Computed values

- ferrous bromide (space group P-3m1): revPBE+D3 (remark: D3 may have made this false) cell volume per atom 23.8 Å³/atom; vs measured: volume = 25.63 Å³/atom (293 K, diffraction)